## Co3FeMg2 (space group R-3m, no. 166), Ga incorporated on the Co sublattice, substitution level 1/12
PBEsol results
remark: doubtful
net spin moment of the cell: 21.39 μB

## CuTi6Se2 (space group P-62m, no. 189)
SevenNet-0 (machine-learned potential) results
volume: 16.0 Å³ per atom

## Ga4NP2As (space group Cm, no. 8), Te incorporated on the P sublattice (site 2 of 4), substitution level 1/12
mBEEF results
remark: doubtful: it includes the strain energy of another functional's geometry
substitution energy: 1.47 eV

## W2N3, S incorporated on the N sublattice (3-fold site) in a sheet, substitution level 1/21
PBEsol results
remark: doubtful
work function: 7.03 eV

## IrTaGe (space group F-43m, no. 216)
r2SCAN results
lattice constant a: 5.984 Å
experimental value: a = 5.965 Å (powder X-ray diffraction)

## Cd3S2Te (space group Cm, no. 8), neutral Te vacancy (site 2 of 2), 36-atom cell, chemical potentials of the pure elements
rev-vdW-DF2 results
remark: doubtful: it includes the strain energy of another functional's geometry
formation energy: 1.92 eV

## Ga3Zr2Mg3 (space group Pmmm, no. 47), Ag incorporated on the Mg sublattice (site 1 of 3), substitution level 1/12
HSE06 results
substitution energy: -0.16 eV

## Ga3RhCa(100) (space group I4mm, no. 107), 6.3 Å thick film
PBEsol results
density of states within about 0.2 eV of the Fermi level: 0.638 states/eV per atom

## ordered Ge0.5Si2.5C(11-20) (space group P3m1, no. 156), 6.7 Å thick film
mBEEF results
computed band gap: 0.29 eV

## CuRh3(100) (space group I4/mmm, no. 139), 7.5 Å thick film
r2SCAN results
surface energy: 2.37 J/m²

## Ag2SiSe3 (space group Cm, no. 8)
r2SCAN results
volume: 24.6 Å³ per atom

## A15 V3Au (space group Pm-3n), Fe substituting for Au, 1 in 8
r2SCAN+rVV10 results
substitution energy: -0.08 eV

## ScNaP2O7 (space group C2, no. 5)
HSE06 results
computed band gap: 6.92 eV

## GaCaLiN2 (space group P2_1/c, no. 14)
MS1 results
computed smallest direct gap: 2.674 eV

## ZrS3, 2D form
SCAN results
ionization energy: 6.33 eV

## AlBAs2(100) (space group P-4m2, no. 115), 5.5 Å thick film
PBEsol results
computed band gap: 0.00 eV

## Y5PtAu4 (space group P4/mmm), (110) surface, 7.5 Å film
PBEsol results
work function: 3.32 eV

## SnPtRuTi (space group Imm2, no. 44)
r2SCAN results
lattice constant a: 4.117 Å
lattice constant b: 4.117 Å
lattice constant c: 7.493 Å
density: 12.10 g/cm³
mean distance to the nearest neighbour: 2.783 Å
mean distance from Pt to its 12 nearest neighbours: 2.826 Å

## Ni2PtCo5 (space group Cm, no. 8)
HSE06 results
density of states within about 0.4 eV of the Fermi level: 0.323 states/eV per atom
spin polarisation near the Fermi level: -34.44 %
largest spin moment on one atom: 2.162 μB

## IrTiSc(10-10) (space group P-62m, no. 189), 9.4 Å thick film
vdW-DF3-opt1 results
remark: doubtful: it includes the strain energy of another functional's geometry
surface energy: 2.25 J/m²

## Ga5Sr(11-20) (space group P6/mmm, no. 191), 9.1 Å thick film
r2SCAN+SOC results
work function: 3.44 eV

## Hf2Ge (space group I4/mcm, no. 140), Mg incorporated on the Hf sublattice, substitution level 1/16
r2SCAN results
density of states within about 0.4 eV of the Fermi level: 0.499 states/eV per atom

## Al4Cu2Ir2Ru (space group C2, no. 5), Fe incorporated on the Ru sublattice, substitution level 1/4
HSE06 results
substitution energy: -0.66 eV

## AgKO2 (space group Pmmm, no. 47), neutral Ag vacancy, supercell size: 32 atoms
PBEsol results
net spin moment of the cell: 3 μB
largest spin moment on one atom: 0.388 μB

## BiNa3 (space group P-3c1, no. 165)
HSE06 results
lattice constant a: 9.413 Å
lattice constant c: 9.637 Å
density: 3.745 g/cm³
mean distance to the nearest neighbour: 3.186 Å
shortest distance between two atoms: 3.149 Å
experimental value: BiNa3 (P63/mmc): density = 3.7 g/cm³ (X-ray density)

## Fe5Sn (space group C2/m), (010) surface, 8.2 Å film
PBEsol results
surface energy: 2.12 J/m²

## AlGe2Sb (space group I-42d, no. 122)
PBEsol results
computed band gap: 0.20 eV

## VSrSi2O7 (space group Cmcm, no. 63), N incorporated on the O sublattice (site 4 of 4), substitution level 1/28
PBEsol results
net spin moment of the cell: 3 μB
largest spin moment on one atom: 0.736 μB

## LaPt2Ge (space group Pnma), (001) surface, 8.8 Å film
HSE06 results
computed band gap: 0.00 eV

## Mo3ZrC2N2(010) (space group C2/m, no. 12), 5.9 Å thick film
HSE06 results
remark: doubtful: it includes the strain energy of another functional's geometry
surface energy: 2.50 J/m²

## Pd2AgScIn2 (space group I4mm, no. 107)
vdW-DF-cx results
density of states within about 0.4 eV of the Fermi level: 0.355 states/eV per atom

## chalcopyrite MgGeAs2, Si incorporated on the Ge sublattice, substitution level 1/8
PBEsol results
substitution energy: -0.22 eV